{"formula": "Mn2AsBr", "sg": "P3m1, trigonal", "case": "at 1 GPa", "xc": "LDA", "total magnetic moment per atom [μ_B/atom]": 0.00}
{"formula": "AlIn2ScO6", "sg": "R3, rhombohedral", "xc": "r²SCAN", "hole effective mass (harmonic mean over directions) [mₑ]": 1.577}
{"formula": "Sc2GeSiO7", "sg": "Cm, monoclinic", "xc": "SevenNet-0 (machine-learned potential)", "V/N [Å3/atom]": 12.3}
{"formula": "AlBiSe3", "sg": "R3c, rhombohedral", "xc": "PBE", "ρ_calc [g/cm3]": 6.085, "⟨d_NN⟩ [Å]": 2.627, "lattice constant a [Å]": 7.055, "unit cell dimension c [Å]": 17.96, "mean distance d_avg of the 6 nearest atoms from the Bi site [Å]": 2.944}
{"formula": "Zn4MgCaAs4", "sg": "P2/m, monoclinic", "case": "-3.6% biaxial strain in the (001) plane", "xc": "HSE06", "calculated band-gap energy [eV]": 0.24}
{"formula": "PbLa2S4", "sg": "I-42d, tetragonal", "xc": "PBE", "remark": "doubtful", "average electron effective mass [mₑ]": 0.54}
{"formula": "InSe", "sg": "Pnma", "experiment": "InSe (R3m): formation enthalpy = -118 kJ/mol, or -0.611 eV per atom (at 298 K)", "xc": "LDA", "enthalpy of formation [eV atom⁻¹]": -0.39}
{"formula": "Pb3HfZrTiO9", "sg": "P3m1", "xc": "r²SCAN", "remark": "doubtful", "average electron effective mass [mₑ]": 1.54}
{"formula": "WS3", "sg": "P4/nmm, tetragonal", "xc": "PBEsol", "calculated band-gap energy [eV]": 0.00}
{"formula": "NiBaP2O7", "sg": "P-1, triclinic", "xc": "PBE+U", "V/N [Å3/atom]": 13.5}
{"formula": "MnCoPt2", "sg": "Pmmm", "case": "-2.4% uniaxial strain along [100]", "xc": "PET-OMat-S (machine-learned potential)", "strain energy E_s [meV per atom]": 11.79, "uniaxial stress σ (positive in tension) [GPa]": -12.72}
{"formula": "PbSi5C6", "sg": "P3m1, trigonal", "case": "+0.8% biaxial strain in the (10-10) plane", "xc": "PBEsol", "unit cell dimension c [Å]": 15.88, "ρ_calc [g/cm3]": 5.003, "⟨d_NN⟩ [Å]": 1.912, "minimum first-shell distance around C [Å]": 1.838, "longest center-to-vertex distance in the C coordination polyhedron [Å]": 1.944, "out-of-plane strain normal to (10-10) [%]": -0.303}
{"formula": "Cr2MgSe4", "sg": "Fd-3m, cubic", "case": "at 5 GPa", "xc": "r2SCAN+rVV10", "calculated band-gap energy [eV]": 1.12}
{"formula": "ordered MgSn0.75Si0.25As2", "sg": "P3m1, trigonal", "xc": "PBE", "K_0 [GPa]": 44}
{"formula": "ordered AlP0.5Sb0.5", "sg": "P3m1, trigonal", "case": "-1.5% uniaxial strain along [11-20]", "xc": "r²SCAN", "mean transverse normal strain [%]": 0.341}
{"formula": "rutile-type SiO2", "case": "+3.6% shear strain between [100] and [001]", "experiment": "unstrained SiO2 (amorphous, fused quartz): static permittivity = 3.9 (at 1 MHz)", "xc": "LDA", "static dielectric constant ε_0": 10.2}